First-principles data

With PBEsol, we obtain for Mn2Y2CSi2 (space group C2/m, no. 12) (spins ferromagnetic) an E_f of -0.7 eV/atom.
With r2SCAN, we obtain for Al3Sr3Si2SbO14 (space group P321, no. 150) a CBM effective mass of 0.49 m₀.
Calculations on NiCo3 (space group P63/mmc, no. 194) (at 8 GPa) with PBEsol yield a DOS within ~0.2 eV of EF of 0.661 states/eV per atom, a spin polarisation in the vicinity of the Fermi level of -51.98 %, a maximum spin magnetic moment on a single atom of 1.593 μB and a ΔH relative to P-6m2 of -20.36 meV atom⁻¹.
With r2SCAN, we obtain for La3MgO (space group Pm-3m, no. 221) an atomic volume of 27 Å³/atom.
With PBEsol, we obtain for CuPdZr2 (space group P4/mmm, no. 123) an elastic Debye temperature θD of 234.8 K.
Calculations on In2Al5As4Bi3 (space group R3m, no. 160) with r2SCAN yield an atomic volume of 28 Å³/atom.
With PBEsol, we obtain for Ni4Ti3RuGe4 (space group P3m1, no. 156) a DOS within ~0.4 eV of EF of 0.706 states/eV per atom.
With r2SCAN, we obtain for Mn3PtN (space group P-4m2) a transverse wave speed cT in a polycrystalline solid of 2.816 km/s and an elastic Debye temperature θD of 401.7 K.
Calculations on KLiTlAs (space group R3m) (on the lattice of KLiTlSb) with PBEsol yield a second-order elastic constant C33 of 14.40 GPa, a second-order elastic constant C44 of 5.03 GPa, a Voigt-Reuss-Hill Poisson ratio ν_VRH of 0.243, a longitudinal acoustic velocity (polycrystalline average) of 2.089 km/s, a transverse wave speed cT in a polycrystalline solid of 1.217 km/s and an elastic Debye temperature θD of 127.4 K.
Calculations on PdNi (space group Pmma, no. 51) (at 9 GPa) with PBEsol yield an atomic volume of 12 Å³/atom.
Calculations on CdGeAs2 (space group P-4m2) with PBEsol+D3 yield a computed bandgap energy of 0.0 eV. Experiment gives CdGeAs2 (phase not stated) a band gap of 0.53 eV (crystalline state, from electrical measurements).
With rVV10, we obtain for neptunyl fluoride (space group R-3m, no. 166) (+1% uniaxial strain along [11-20]) an atomic volume of 15 Å³/atom.
Calculations on YbAu2 (space group Fd-3m) with PET-OMat-S (machine-learned potential) yield an atomic volume of 21 Å³/atom. Measurements on YbAu2 (I4/mmm) find a volume of 19.53 Å³/atom (diffraction).
Calculations on Si2CN4 (space group Aea2) (+1% uniaxial strain along [010]) with r2SCAN yield a CBM effective mass of 0.97 m₀.
With rev-vdW-DF2+SOC, we obtain for InRh2U2 (space group P4/mbm, no. 127) a DOS within ~0.2 eV of EF of 2.130 states/eV per atom, a maximum spin magnetic moment on a single atom of 0.960 μB and a maximum absolute site-resolved orbital moment m_orb of 1.412 μB.
With HSE06, we obtain for PtNp (space group Cmcm, no. 63) (+2% biaxial strain in the (001) plane) an atomic volume of 24 Å³/atom.